Calculated properties

B1 AlN | r2SCAN (remark: without LO-TO splitting) | ω_max(Γ): 467 1/cm [experimental value: AlN (F-43m): highest zone-centre phonon 646 cm⁻¹ (film, infrared spectroscopic ellipsometry)]
YbPd2Si2 (I4/mmm, tetragonal) | r2SCAN (remark: without LO-TO splitting) | ω_max(Γ): 423 1/cm
In2AlAs3 (P-3m1, trigonal) | PET-MAD-S 1.6 (machine-learned potential) (remark: without LO-TO splitting) | ω_max(Γ): 228 1/cm
Sr2Zn2BiSbF2 (P4mm, tetragonal), fixed Ba2Zn2BiSbF2 cell | PBEsol (remark: without LO-TO splitting) | ω_max(Γ): 219 1/cm
Ti2C (P-3m1, trigonal) | PBEsol (remark: without LO-TO splitting) | ω_max(Γ): 638 1/cm
chalcopyrite AgGaS2, under biaxial strain of +3% in the (110) plane | r2SCAN (remark: without LO-TO splitting) | ω_max(Γ): 346 1/cm [experimental value: unstrained AgGaS2 (I-42d): highest zone-centre phonon 368 cm⁻¹ (a transverse E mode)]
ordered Ba0.5Sr0.5LaPt4 (Immm, orthorhombic), fixed BaSrLa2Au8 cell | r2SCAN (remark: without LO-TO splitting) | ω_max(Γ): 126 1/cm
Nb2VMoC4 (R3m, rhombohedral) | SevenNet-l3i5 (machine-learned potential) (remark: without LO-TO splitting) | ω_max(Γ): 669 1/cm
Mg2ZnS3 (Cc, monoclinic) | PET-OMat-S (machine-learned potential) (remark: without LO-TO splitting) | ω_max(Γ): 340 1/cm
Mg2ScSn (P4/mmm, tetragonal), under biaxial strain of -1.2% in the (001) plane | PBEsol (remark: without LO-TO splitting) | ω_max(Γ): 279 1/cm
Na3In3SeS5 (P31m, trigonal) | HSE06 (remark: without LO-TO splitting) | ω_max(Γ): 284 1/cm
In4NAs2Sb (I-4, tetragonal) | r2SCAN (remark: without LO-TO splitting) | ω_max(Γ): 459 1/cm
gamma-InSe (R3m, rhombohedral), +3% shear deformation between [1-100] and [0001] | HSE06+D3 (remark: without LO-TO splitting) | ω_max(Γ): 231 1/cm [experimental value: unstrained InSe (gamma (layered), R3m): highest zone-centre phonon 227 cm⁻¹ (Raman)]
Cs2Rb2BeAsP (R3m) | r2SCAN (remark: without LO-TO splitting) | ω_max(Γ): 828 1/cm
MoIr2Al (P4/mmm, tetragonal), fixed MoNi2Al cell | HSE06 (remark: without LO-TO splitting) | ω_max(Γ): 473 1/cm
Ga4Al2N3P3 (P3m1) | PBEsol (remark: without LO-TO splitting) | ω_max(Γ): 696 1/cm